DFT results

Formula & Space group & Case & Theory & Remark & Calculated energy gap [eV] & experimental value \\
\hline
trigonal HfNb$_{3}$Si$_{2}$C$_{6}$ & P3m1 & - & SOGGA11 & - & 0.0 & - \\
tetragonal InAl$_{2}$P$_{2}$As & I$\bar{4}$m2 & biaxially strained by -4.5% in the (110) plane, cell otherwise fixed & DFT-HSE06 & - & 1.8 & - \\
monoclinic VSeCl & C2/m & in the unit cell of VSCl & DFT-PBEsol & - & 0.0 & - \\
monoclinic Ag$_{2}$P$_{2}$O$_{7}$ & C2/m & applied [001]–[010] shear of +3.38% & SCAN+rVV10 & doubtful: the gap is so narrow that the bands may be crossed or inverted & 0.0 & - \\
stannite CZGeSe & - & - & HSE03 & - & 0.6 & Cu2ZnGeSe4 (I-4): band gap 1.38 eV (powder, diffuse reflectance) \\
Ge2N2O & Cmc21 & +1.6% biaxial strain in the (001) plane, other dimensions held & DFT-HSE06 & - & 4.3 & - \\
tI16-B$_{2}$CO & - & pressurized to 5 GPa & DD-RSH-CAM & - & 5.1 & - \\
tetragonal Al$_{4}$CN$_{2}$O & I$\bar{4}$2m & - & DFT (LDA) & - & 1.9 & - \\